PtAs2 in Pa-3 was studied in DFT (r2SCAN), where its isotropic modulus of rigidity equals 99.3 GPa, its isotropic modulus of elasticity E equals 245 GPa, its Poisson's ratio of a randomly oriented polycrystal equals 0.233, its elastic stiffness c11 equals 332 GPa, its elastic stiffness c12 equals 62.7 GPa and its elastic stiffness c13 equals 62.7 GPa.
Within optB88-vdW, Bi7F11O5 in #5 is found to have a volume per atom of 15 Å3/atom. As measured, it has a volume of 14.85 Å³/atom (293 K, diffraction).
Within hybrid DFT (HSE06), Heusler Rh2MnGe in Fm-3m is found to have a Rh spin moment of 0.50 μ_B and a Mn spin moment of 4.10 μ_B.
brucite H2MgO2 was studied in r2SCAN+D3, where its static dielectric constant ε0 equals 7. Measurements on it find a static permittivity of 7 (powder).
scheelite-type BaWO4 in I41/a was studied in revTPSS, where its theoretical VBM–CBM gap equals 4.9 eV.
cubic O7P2Si in #205 was studied in HSEsol (remark: the highest polar mode's), where its transverse optical phonon frequency at the Γ point equals 1246 cm-1.
Within r2SCAN+U, MnSiO3 in P21/c is found to have a Mn spin moment of 4.23 μ_B.
Within revPBE, Rb2In2(Te4O10)(TeO3)2 in P-1 is found to have a formation energy per atom of -1.1 eV/atom.
hcp Y in P63/mmc was studied in r2SCAN+D3, where its net magnetization equals 0.7 Bohr magnetons per atom.
CdP4 in #14 was studied in r2SCANh, where its theoretical direct band gap equals 1.25 eV. As measured, it has a band gap of 0.91 eV.
Within revPBE, orthorhombic Ca2Ge is found to have a volume per atom of 29 Å3/atom. Measurements on Ca2Ge (P63mc) find a volume of 31.39 Å³/atom (diffraction).
Within SCAN, Si2ON2 in Cmc21 is found to have a volume per atom of 12 Å3/atom. As measured, it has a volume of 11.76 Å³/atom (diffraction).